Computed values

crystal  space group  lab value  theory  result
KSnO2F  Pmma  -  DFT-r2SCAN  theoretical direct band gap 1.82 eV
KLi2As  #225  -  DFT-PBE  theoretical direct band gap 1.51 eV
KCuZrS3  #63  band gap 1.4 eV (powder, diffuse reflectance)  DFT-HSE06  theoretical direct band gap 1.50 eV
IrAsSe  #31  -  DFT-HSE06  theoretical direct band gap 2.46 eV
Ga3Po2Br5  #1  -  DFT-HSE06  theoretical direct band gap 2.27 eV
MgTiRuSn  #216  -  DFT-HSE06  theoretical direct band gap 1.34 eV
BaGeF6  R-3m  -  DFT-HSE06  theoretical direct band gap 8.63 eV
SiSeS  #24  SiSeS (phase not stated): density 2.67 g/cm³ (orthorhombic, shock-synthesised, X-ray density)  DFT-HSE06  theoretical direct band gap 3.56 eV; theoretical density 3.13 g cm⁻³; decomposition energy (negative if stable) 54 meV/atom